First-principles data

[MACE-MPA-0 (machine-learned potential)] CuCd2Al (Pm, monoclinic): incompressibility = 58 GPa
[PET-OMat-S (machine-learned potential)] PtPdNiSi6 (Imm2, orthorhombic): incompressibility = 136 GPa
[SevenNet-l3i5+D3(BJ) (machine-learned potential)] CaMg2Sb2 (P-3m1): incompressibility = 44 GPa
[PET-OMAD-S (machine-learned potential)] rocksalt yttrium mononitride: incompressibility = 157 GPa
[MACE-MPA-0+D3(BJ) (machine-learned potential)] Sb2Te3 (antimony(III) telluride) (Pnma, orthorhombic): incompressibility = 24 GPa [measured: Sb2Te3 (alpha, rhombohedral, R-3m): bulk modulus 36.1 GPa (powder, equation of state from earlier experiments)]
[DFT-LDA] rocksalt potassium fluoride: incompressibility = 44 GPa [measured: bulk modulus 31.13 GPa (rock salt, 298 K, adiabatic, from single-crystal constants, ultrasonic pulse)]
[MACE-MPA-0 (machine-learned potential)] Co2NiCu3 (P-3m1, trigonal): incompressibility = 156 GPa
[PET-OMat-S (machine-learned potential)] In3PAsSb (P3m1, trigonal): incompressibility = 44 GPa
[DFT (PBEsol)] Cd5ZnS5Se (P31m, trigonal): incompressibility = 62 GPa
[PET-OMat-S (machine-learned potential)] Mo2TiN3 (P-6m2, hexagonal): incompressibility = 314 GPa
[GFN1-xTB (tight binding)] α-titanium: incompressibility = 152 GPa [measured: bulk modulus 104 GPa (293 K)]
[SevenNet-0+D3(BJ) (machine-learned potential)] B3 magnesia, fixed ZnO cell: incompressibility = 113 GPa [measured: unstrained MgO (halite, Fm-3m): bulk modulus 162 GPa]